Computed values

rigid-ion Morse (force field) run on ZrTiO₄ (#65), biaxially strained by +1% in the (001) plane, cell otherwise fixed finished: E_strain = 3.989 meV/atom, average in-plane normal stress (+ tensile, − compressive) = 5.365 GPa
DFT (PBEsol) run on SrFe₂P₄O₁₄ (#2), alternating spin-up and spin-down (001) planes finished: cell volume per atom = 12 Å³/atom; vs experiment: SrFe2P4O14 (P-1): volume = 12.15 Å³/atom (298 K, diffraction)